Within DFT-PBEsol, MnAlPb (I4mm) is found to have a density of 8.468 g/cm³, a mean distance to the nearest neighbour of 2.718 Å, a lattice constant a of 3.213 Å, a lattice constant c of 10.98 Å and a mean distance from the Pb site to its 14 nearest neighbours of 3.182 Å.
Within DFT-HSE06, TiZr2 (P6/mmm) is found to have a calculated band gap of 0.00 eV.
Within rVV10, V2MoS5Te (P3m1) is found to have a density of states within about 0.2 eV of the Fermi level of 0.399 states/eV per atom, a spin polarisation near the Fermi level of -56.29 % and a largest spin moment on one atom of 0.739 μB.
Sr3SSe2 (P-3m1) (at 0.5 GPa) was studied in PBEsol+D3(BJ), where its calculated band gap equals 1.97 eV.
fcc Ca (Fm-3m) (+3% uniaxial strain along [111]) was studied in MACE-MPA-0 (machine-learned potential), where its volume equals 43.6 Å³ per atom. In experiments on unstrained Ca (Fm-3m), the volume is 43.34 Å³/atom (diffraction).
Within DFT (LDA), YHBr2 (P63/mmc) (+2.4% biaxial strain in the (0001) plane) is found to have a calculated smallest direct gap of 3.110 eV.
Within DFT-PBEsol, SrSiAsP (I212121) is found to have an energy of formation of -0.66 eV per atom.
K3Sr3P2Sb (P-62m) was studied in mBEEF, where its volume equals 33.4 Å³ per atom.
TaWAl (Fmm2) was studied in DFT-PBEsol, where its elastic Debye temperature equals 359.3 K.
CaGeSeO6 (P312) was studied in DFT-PBEsol, where its static permittivity equals 10.6.
Within DFT-r2SCAN, Mg2RuInGa2 (C2/m) is found to have a volume of 18.0 Å³ per atom.
Within DFT-r2SCAN, La3AuGa2 (P4/mmm) is found to have a lowest optical phonon at the zone centre (negative if imaginary) of 44.76 cm⁻¹.